Q: What does PBE+D3(BJ) give for AlVO2Se2 in P-6m2 (lattice fixed to that of GaVO2Se2)?
A: The spin polarization near the Fermi level is -31.80 % and the max. atomic spin moment ms is 0.406 μ_B.

Q: What does PBE0@PBE give for antimony(III) sulfide (Sb2S3) in C2/m?
A: The computed energy gap is 2.00 eV.
Experiment gives Sb2S3 (Pnma) a band gap of 1.68 eV.

Task: estimate the MACE-MPA-0 (machine-learned potential) result for Fe3Co2Pt in P4/mmm (-2.25% biaxial strain in the (001) plane, other dimensions held).
Answer: energy difference ΔE with respect to the unstrained lattice 15.31 meV per atom and average of the two in-plane principal stresses (tension taken as positive) -8.975 GPa

Task: estimate the GGA-PBEsol result for Ca2TeO5 in C2/c.
Answer: formation energy -2.26 eV per atom

Task: estimate the r²SCAN result for TiNbMoSi6 in P2.
Answer: a-axis length 4.710 angstrom, b 6.505 angstrom, c 4.719 angstrom, mass density 5.362 g/cm3, mean NN distance 2.534 angstrom and cell angle beta (conventional cell) 119.7 °

Q: What does GGA-PBE give for Cd4Mg3ZnTe8 in I-4m2 (at 0.5 GPa)?
A: The computed energy gap is 1.24 eV.

Q: What does rev-vdW-DF2 give for SnMo3Se2Te6 in Cm?
A: The mean distance between the tin site and the 6 closest atoms is 2.941 angstrom.

Task: estimate the GGA-PBEsol result for InAl3AsP3 in Cm (remark: doubtful).
Answer: electron band mass 0.33 m_0

Task: estimate the GGA-PBE result for palladium monoantimonide (PdSb) in F-43m.
Answer: electronic density of states near the Fermi level (within about 0.2 eV) 0.757 states/eV per atom, mean Fermi velocity ⟨vF⟩ 7.770 10⁵ m/s and ΔE relative to P63/mmc 383.2 meV per atom

Task: estimate the LAK result for Mo in Im-3m.
Answer: average volume per atom 16.3 A^3/atom
Experiment gives it a volume of 15.58 Å³/atom (diffraction).

Task: estimate the RPBE result for Fe2CoPd in P4/mmm.
Answer: magnetic moment per atom 1.96 μB/atom

Q: What does PET-MAD-S 1.6 (machine-learned potential) give for In3ScAl2N6 in P31m?
A: The formation energy is -0.86 eV per atom.

Q: What does r²SCAN give for GeZnO2 in P3m1 (remark: doubtful: the gap is so narrow that the bands may be inverted)?
A: The hole conductivity effective mass (directional harmonic mean) is 0.842 m_0.

Task: estimate the SevenNet-l3i5+D3(BJ) (machine-learned potential) result for ordered Sc0.8Al0.2N in C2/m (remark: without LO-TO splitting).
Answer: ω_max(Γ) 698 cm^-1

Task: estimate the PBEsol+SOC result for PtPdSi2 in Pmc21 (+4.5% [010]/[100] shear strain).
Answer: electronic density of states near the Fermi level (within about 0.2 eV) 0.267 states/eV per atom

Q: What does GGA-PBEsol give for ordered AlP0.8As0.2 in Imm2 (-3% uniaxial strain parallel to [100]) (remark: doubtful)?
A: The ⟨ε∞⟩ is 8.586 and the directionally averaged long-wavelength refractive index is 2.930.

Q: What does GGA-PBEsol give for MgSiO3 in C2/m (+4.5% biaxial strain in the (001) plane)?
A: The energy difference ΔE with respect to the unstrained lattice is 32.64 meV per atom and the average of the two in-plane principal stresses (tension taken as positive) is 10.63 GPa.

Task: estimate the PET-OMAD-S (machine-learned potential) result for Ti4CN3 in P4/mmm (-2% uniaxial strain parallel to [001]).
Answer: energy difference ΔE with respect to the unstrained lattice 6.700 meV per atom and uniaxial stress (tension positive) -11.90 GPa

Q: What does GGA-PBE give for ordered Cd0.5Zn0.5Se in R3m ((0001) biaxial strain, ε = +4.5%)?
A: The computed energy gap is 0.65 eV.
Experimentally, unstrained Cd0.5Zn0.5Se (alloy, F-43m) has a band gap of 2.1 eV (experimental value quoted from Adachi's 2009 compilation).

Task: estimate the PW91 result for TiC in Fm-3m (on the lattice of VC).
Answer: Fermi-level density of states 0.131 states/eV per atom

Task: estimate the GGA-PBEsol result for GeVN2 in R-3m.
Answer: electronic density of states near the Fermi level (within about 0.2 eV) 0.456 states/eV per atom, mean Fermi velocity ⟨vF⟩ 2.803 10⁵ m/s, spin polarization near the Fermi level 22.96 % and max. atomic spin moment ms 0.785 μ_B

Q: What does r²SCAN+rVV10 give for rock-salt lanthanum mononitride (+2.4% uniaxial strain parallel to [001])?
A: The average volume per atom is 18.7 A^3/atom.
Measurements on unstrained LaN (Fm-3m) find a volume of 18.30 Å³/atom (diffraction).

Q: What does GGA-PBEsol give for Li2TaNbO6 in C2?
A: The average volume per atom is 11.9 A^3/atom.

Task: estimate the HSE06 result for BaPbTi2O6 in Pmm2 ((100) biaxial strain, ε = -1.5%).
Answer: computed direct gap Eg,dir 4.008 eV

Q: What does r²SCAN give for AgInO3 in R3m?
A: The electronic density of states near the Fermi level (within about 0.2 eV) is 0.267 states/eV per atom.

Task: estimate the MACE-MPA-0 (machine-learned potential) result for Ti2FePt3 in R-3m.
Answer: elastic constant C44 68.87 GPa, VRH Poisson's ratio 0.302, longitudinal sound velocity vl (polycrystalline) 4.968 km/s, S-wave velocity of the polycrystalline material 2.645 km/s and Debye characteristic temperature from elastic data 350.6 K

Task: estimate the LDA result for PbTiO4 in Cmmm ((001) biaxial strain, ε = +1.2%).
Answer: hole conductivity effective mass (directional harmonic mean) 1.771 m_0, energy difference ΔE with respect to the unstrained lattice 2.813 meV per atom and average of the two in-plane principal stresses (tension taken as positive) 3.462 GPa

Q: What does GGA-PBE give for AuCuSn2 in P3m1 ((0001) biaxial strain, ε = -3.6%) (remark: doubtful)?
A: The energy difference ΔE with respect to the unstrained lattice is 27.06 meV per atom.

Task: estimate the r²SCAN result for ordered NiGe0.625Si0.375 in Pm (+1.5% [100]/[010] shear strain).
Answer: electronic density of states near the Fermi level (within about 0.4 eV) 0.291 states/eV per atom

Task: estimate the GGA-PBE result for TaSTe in F-43m.
Answer: average volume per atom 25.0 A^3/atom

Q: What does rVV10 give for ordered MoS0.5Se1.5 in P-3m1?
A: The electron band mass is 0.68 m_0.

Task: estimate the PET-OMat-S+D3(BJ) (machine-learned potential) result for a two-dimensional crystal of ordered InSe0.75S0.25 (biaxially strained in plane by +2.4%).
Answer: energy difference ΔE with respect to the unstrained lattice 8.103 meV per atom and mean in-plane 2D stress (positive = tensile) 1.491 N/m